Computed values

fcc gold, +4.5% biaxial strain in the (001) plane by PBE -> volume 18.1 Å³/atom; vs measured: unstrained Au (Fm-3m): volume = 16.96 Å³/atom (diffraction)
tungsten phosphide (WP) in P6$_3$mc, no. 186 by MACE-MPA-0 (machine-learned potential) -> volume 15.9 Å³/atom; vs measured: WP (Pnma): volume = 14.39 Å³/atom (diffraction)
cubic indium arsenide in F$\bar{4}$3m, no. 216, +1% uniaxial strain along [111] by r²SCAN -> volume 28.7 Å³/atom; vs measured: unstrained InAs (F-43m): volume = 27.79 Å³/atom (diffraction)
YScGaN$_3$ in Imm2, no. 44, at 15 GPa by SevenNet-l3i5 (machine-learned potential) -> volume 11.4 Å³/atom